First-principles data

Formula; Space group; System; Theory; Remark; Result; experiment
CoNiCu; No. 156; lithium atom occupying a copper lattice site, 25% Li substitution; WC; -; "average DOS within approximately ±0.4 eV of the Fermi level 1.034 states/eV per atom; degree of spin polarisation around EF -62.32 %; net magnetic moment of the simulation cell (spin only) 8.355 Bohr magnetons; largest single-site spin moment (m_max) 1.570 Bohr magnetons"; -
HfTaSi4; P21/m; -; PET-MAD-S 1.6 (machine-learned potential); -; heat of formation -0.44 eV per atom; -
2H-copper indium oxide (11-20) surface; No. 194; 8.4 Å thick layer; PET-MAD-S 1.6 (machine-learned potential); -; surface formation energy 1.06 J m⁻²; -
TaVC2 (110) surface; No. 123; 4.3 Å thick layer; DFT-PBEsol; -; work function φ 3.67 eV; -
AsPTe3; -; sheet; DFT-r2SCAN; -; E_vac − E_VBM 4.63 eV; -
AuInSeTe; R3m; -; PBEsol+D3(BJ); -; average DOS within approximately ±0.4 eV of the Fermi level 0.262 states/eV per atom; -
NiCoO2; No. 166; -; DFT-PBEsol; -; average DOS within approximately ±0.4 eV of the Fermi level 0.647 states/eV per atom; -
GeSi2N4; No. 9; neutral silicon-on-germanium antisite defect, 28-atom simulation cell, with respect to the elemental phases; MACE-MPA-0 (machine-learned potential); -; defect formation energy -2.49 eV; -
1T-PtSe2; P-3m1; -; DFT-PBEsol; -; average DOS within approximately ±0.2 eV of the Fermi level 0.256 states/eV per atom; -
MoVS4; No. 187; neutral vacancy on the vanadium sublattice, 24-atom simulation cell, with respect to the elemental phases; PET-OMat-S (machine-learned potential); doubtful: it includes the strain energy of another functional's geometry; defect formation energy 5.28 eV; -
gallium(II) sulfide; No. 187; atomically thin sheet, 3-layer; HSE06@PBE; -; computed lowest direct bandgap 2.753 eV; bulk GaS (P63/mmc): smallest direct gap = 2.92 eV (modulated reflectance at room temperature)
CuGaBr4; No. 10; atomically thin sheet, 2-layer; DFT-HSE06; -; E_vac − E_VBM 6.29 eV; -
AuCuSn2; -; (010) film, about 11 Å thick ({0001} on the underlying hexagonal axes), with Si for the outermost Sn; DFT-PBE; -; "⟨dNN⟩ 2.604 Å; separation of the outermost nuclei along the surface normal 9.309 Å; nearest-neighbor distance between a substituted site and the rest of the film 2.417 Å"; -
TlAs (110) surface; No. 216; 11.2 Å thick layer; DFT-r2SCAN; doubtful: the gap is so narrow that the bands may be crossed or inverted; computed lowest direct bandgap 0.138 eV; -
CoNiGeSi (100) surface; No. 4; 9.1 Å thick layer; WC; doubtful: it includes the strain energy of another functional's geometry; surface formation energy 1.14 J m⁻²; -
tungsten phosphide (11-20) surface; No. 187; 8.0 Å thick layer; DFT-PBEsol; -; average DOS within approximately ±0.2 eV of the Fermi level 0.756 states/eV per atom; -